DFT results

Within r2SCAN meta-GGA, ScGaO3 [Pm-3m] is found to have an elastic constant C44 of 82.09 GPa, a Poisson's ratio (Hill average) of 0.292, a longitudinal speed of sound in a polycrystal of 8.186 km/s, a transverse speed of sound in a polycrystal of 4.437 km/s and an elastic Debye temperature of 672.5 K.
Within PET-MAD-S 1.6+D3(BJ) (machine-learned potential), InAl$_{2}$P$_{3}$ [I$\bar{4}$m2] (at the lattice parameters of InAl$_{2}$As$_{3}$) is found to have an elastic constant C44 of 48.80 GPa.
Within PET-OMat-S (machine-learned potential), SnO [Fm$\bar{3}$m] is found to have an elastic constant C44 of 36.33 GPa, a Poisson's ratio (Hill average) of 0.352, a longitudinal speed of sound in a polycrystal of 4.631 km/s, a transverse speed of sound in a polycrystal of 2.215 km/s and an elastic Debye temperature of 289.7 K. Experiment gives SnO (amorphous) a Debye temperature of 181 K (from Mössbauer recoil-free fraction, Mössbauer spectroscopy).
Within MACE-MPA-0 (machine-learned potential), VSi3C4 [P3m1] is found to have an elastic constant C44 of 77.86 GPa, a Poisson's ratio (Hill average) of 0.276, a longitudinal speed of sound in a polycrystal of 9.791 km/s, a transverse speed of sound in a polycrystal of 5.447 km/s and an elastic Debye temperature of 815.5 K.
Ni3AlBi [P-6m2] was studied in MACE-MPA-0 (machine-learned potential), where its elastic constant C44 equals 29.39 GPa, its Poisson's ratio (Hill average) equals 0.355, its longitudinal speed of sound in a polycrystal equals 4.410 km/s, its transverse speed of sound in a polycrystal equals 2.093 km/s and its elastic Debye temperature equals 280.2 K.
Sn$_{5}$Ge$_{3}$Si$_{4}$ [P3m1] was studied in GFN1-xTB (tight binding), where its elastic constant C44 equals 18.74 GPa.
Within MACE-MPA-0 (machine-learned potential), Pb$_{6}$CdSe$_{7}$ [R$\bar{3}$m] is found to have an elastic constant C44 of 23.94 GPa.
InGa$_{2}$SbN$_{4}$ [P$\bar{4}$2m] was studied in SevenNet-l3i5 (machine-learned potential), where its elastic constant C44 equals 25.60 GPa.
Within PET-MAD-S 1.6 (machine-learned potential), TaNbN2 [P-6] is found to have an elastic constant C44 of 187.8 GPa.
HgZn$_{5}$STe$_{5}$ [P3m1] was studied in PET-MAD-S 1.6 (machine-learned potential), where its elastic constant C44 equals 19.20 GPa, its Poisson's ratio (Hill average) equals 0.301, its longitudinal speed of sound in a polycrystal equals 3.626 km/s, its transverse speed of sound in a polycrystal equals 1.935 km/s and its elastic Debye temperature equals 211.7 K.
NaAgClI [P4/mmm] was studied in PET-MAD-S 1.6 (machine-learned potential), where its elastic constant C44 equals 8.24 GPa, its Poisson's ratio (Hill average) equals 0.321, its longitudinal speed of sound in a polycrystal equals 3.206 km/s, its transverse speed of sound in a polycrystal equals 1.646 km/s and its elastic Debye temperature equals 183.8 K.
Within PET-OMat-S (machine-learned potential), CuO [P42/mmc] is found to have an elastic constant C44 of 12.35 GPa, a Poisson's ratio (Hill average) of 0.424, a longitudinal speed of sound in a polycrystal of 5.519 km/s, a transverse speed of sound in a polycrystal of 2.007 km/s and an elastic Debye temperature of 304.4 K. When CuO (C2/c) is measured, the Poisson's ratio is 0.31 (polycrystal, measured elastic data extrapolated to full density) and the Debye temperature is 390 K (calorimetric, low-temperature heat capacity).
Within MACE-MPA-0 (machine-learned potential), Sr$_{2}$ZrNbO$_{6}$ [P4/m] is found to have an elastic constant C44 of 65.66 GPa, a Poisson's ratio (Hill average) of 0.280, a longitudinal speed of sound in a polycrystal of 6.752 km/s, a transverse speed of sound in a polycrystal of 3.730 km/s and an elastic Debye temperature of 514.0 K.
Within PET-MAD-S 1.6+D3(BJ) (machine-learned potential), Al$_{4}$GaN$_{5}$ [R3m] is found to have an elastic constant C44 of 110.4 GPa, a Poisson's ratio (Hill average) of 0.233, a Vickers hardness (empirical estimate) of 19.36 GPa, a longitudinal speed of sound in a polycrystal of 9.702 km/s, a transverse speed of sound in a polycrystal of 5.728 km/s and an elastic Debye temperature of 862.1 K.
Within PET-OMat-S (machine-learned potential), Ag3PTe4 [I-42m] is found to have an elastic constant C44 of 17.59 GPa, a Poisson's ratio (Hill average) of 0.371, a longitudinal speed of sound in a polycrystal of 3.113 km/s, a transverse speed of sound in a polycrystal of 1.409 km/s and an elastic Debye temperature of 150.0 K.
Within PET-OMat-S (machine-learned potential), TiAgAl$_{2}$ [P4/mmm] is found to have an elastic constant C44 of 67.01 GPa, a Poisson's ratio (Hill average) of 0.274, a longitudinal speed of sound in a polycrystal of 5.798 km/s, a transverse speed of sound in a polycrystal of 3.237 km/s and an elastic Debye temperature of 423.6 K.